Formula; Symmetry; System; Theory; Remark; Result; observed
ZnIrLa; P-6m2; (11-20) slab, 4.3 Å thick film; DFT-LDA; doubtful; near-Fermi-level density of states (DOS, window half-width ≈ 0.2 eV) 0.404 states/eV per atom; -
VCuRb2S4; Fddd; (010) slab, 16.6 Å thick film; HSE; -; theoretical Eg (direct) 1.930 eV; -
Ga2Cu4MnTi; P4/mmm; -; GGA-PBEsol; -; "lattice parameter a 4.221 Å; c-axis length 5.762 Å"; -
Na3LuCl6; R-3; -; PET-OMAD-S (machine-learned potential); -; enthalpy of formation -1.9 eV atom⁻¹; -
Mn2AuN; R-3m; -; GGA-PBEsol; -; "longitudinal sound velocity vl (polycrystalline) 5.318 km s⁻¹; transverse wave speed cT in a polycrystalline solid 2.713 km s⁻¹; Debye temperature from elastic constants 402.0 K"; -
rubidium tetrachloromanganate(II); I4/mmm; -; DFT-LDA; -; largest on-site spin moment 4.288 Bohr magnetons; ordered moment 4.4 μB (tetragonal, for Mn, 4.2 K)
PdPt2Fe3; P4/mmm; -; PET-OMat-S (machine-learned potential); -; B0 121 GPa; -
Sn4VS5Se5; P3m1; neutral Sn-site vacancy (site 3 of 4), 45-atom host supercell; HSEsol; doubtful: the run may have ended in a false, metastable or unconverged electronic or spin state; M_tot per cell 3.009 Bohr magnetons; -
RuKO3; R-3m; (10-11) slab, 17.9 Å thick film; r²SCAN; -; "mean nearest-neighbor separation 2.078 Å; separation of the film's two opposite outermost atomic planes 17.91 Å; minimum atomic pair distance r_min 1.724 Å"; -
Mo5B3; Fmmm; C-on-B substitution (10-fold site), 1 out of 12; GGA-PBEsol; -; substitution energy 1.9 eV; -
Ti9In3O2; P-3m1; neutral O vacancy, 28-atom cell, from the pure elements; r²SCAN; -; formation energy E_f 5.6 eV; -
silver selenide; Pnma; -; GGA-PBEsol; -; volume 19 Å³ per atom; Ag2Se (P212121): volume 19.86 Å³/atom (290 K, diffraction)
Ni2AlP; P21/c; (010) surface, 13.6 Å film; GGA-PBEsol; -; near-Fermi-level density of states (DOS, window half-width ≈ 0.2 eV) 0.424 states/eV per atom; -
RhBa2; P4_2/mnm; neutral native Ba interstitial, 24-atom cell, Ba-rich growth conditions; SevenNet-0 (machine-learned potential); -; formation energy E_f 0.0 eV; -
AgCN4H4; P-1; neutral H-site vacancy (site 4 of 4), 40-atom host supercell; r2SCAN+D3(BJ)-ATM; -; M_tot per cell 1 Bohr magnetons; -
Nb4SiBi2; I4/mcm; -; PET-OMat-S (machine-learned potential); without LO-TO splitting; maximum zone-center phonon frequency (no LO-TO splitting) 453 cm-1; -
Ga3Al5P4As4; Cm; -; GGA-PBEsol; -; volume 22 Å³ per atom; -
AuMgBa2; P4/mmm; (110) slab, 8.5 Å thick film; rev-vdW-DF2; -; work function Φ 2.7 eV; -
Ta2CN; P-6m2; (11-20) slab, 4.5 Å thick film; r²SCAN; -; γ_surf 3.1 J m-2; -
Li2BrI; I-42d; -; HSE; -; theoretical band gap 5.5 eV; -
Al2NiPtTi2; P-6m2; -; HSE; -; theoretical band gap 0.0 eV; -
AgCuNiSn; Ama2; -; r²SCAN; -; near-Fermi-level density of states (DOS, window half-width ≈ 0.2 eV) 0.381 states/eV per atom; -
Mg3Ca4H14; P31m; neutral Ca-site vacancy (site 2 of 2), 63-atom supercell, elemental reference states; MACE-MPA-0 (machine-learned potential); -; formation energy E_f 3.2 eV; -
CrRh2; Cmcm; (001) surface, 10.5 Å film; HSE; -; work function Φ 4.9 eV; -